First-principles data

Within LDA, Cs₂TaBr₆ (space group Fm3̄m) is found to have an atomic volume of 30.8 Å^3/atom.
Within HSE06, KCN (space group R3m) (under an applied pressure of 5 GPa) is found to have a relative volume change of -16.98 %.
SrRuS3 (space group Pnma) was studied in PBEsol, where its formation enthalpy equals -0.91 eV/atom.
HgGaTe₂ (space group I4/mcm) was studied in MS-PBEl, where its mean density of states in a window of roughly ±0.2 eV centred on EF equals 0.488 states/eV per atom.
Sr₃NbFe₂S₉ (space group P3̄m1) was studied in optB86b-vdW, where its mean density of states in a window of roughly ±0.4 eV centred on EF equals 0.583 states/eV per atom, its spin polarization P close to the Fermi level equals -33.98 % and its maximum site-projected spin moment equals 2.480 μB.
Within v2-sregTM, Zr₅GaCd₂ (space group I4/mcm) is found to have a calculated Eg of 0.00 eV.
Within PET-OMat-S (machine-learned potential), Sn₄PbAs₂ (space group P1) (remark: without LO-TO splitting) is found to have a highest Γ-point phonon frequency of 202 cm^-1.
Within PBEsol, Cs₃NbO₄ (space group Imm2) (under biaxial strain of +1.5% in the (001) plane) (remark: doubtful) is found to have a reciprocal of the direction-averaged inverse hole effective mass of 6.287 m_e.
Ag₂Cu₃CoSn₂ (space group Pm) (under an applied pressure of 4 GPa) was studied in MS1, where its mean density of states in a window of roughly ±0.2 eV centred on EF equals 0.458 states/eV per atom.
Na2H11PO8 (space group Pmn21) was studied in LDA, where its calculated direct gap Eg,dir equals 5.434 eV.
In experiments on unstrained WCo3 (P63/mmc), the volume is 11.69 Å³/atom (diffraction). χ-WCo₃ (under biaxial strain of -2.4% in the (0001) plane) was studied in PET-OMat-S (machine-learned potential), where its atomic volume equals 11.1 Å^3/atom.
Within PBEsol, Hg₂ZnSb₂ (space group P3m1) (under biaxial strain of -1% in the (0001) plane) is found to have an atomic volume of 24.8 Å^3/atom.
HgMgSe₂ (space group R3m) (fixed HgMgS₂ cell) was studied in PBEsol (remark: without LO-TO splitting), where its highest Γ-point phonon frequency equals 349 cm^-1.
Within SevenNet-0 (machine-learned potential), Sc₄Ag₂CuAl (space group R3̄m) (remark: without LO-TO splitting) is found to have a highest Γ-point phonon frequency of 199 cm^-1.
Within r²SCAN+D3(BJ), Hf₃S₄SeTe (space group P3m1) (under biaxial strain of +0.8% in the (0001) plane) is found to have a mean density of states in a window of roughly ±0.2 eV centred on EF of 0.190 states/eV per atom, a strain energy per atom of 0.966 meV per atom and an average in-plane stress (tensile positive) of 1.023 GPa.
KBi2NbO6 (space group R3) was studied in LAK, where its median optical transition energy equals 6.305 eV.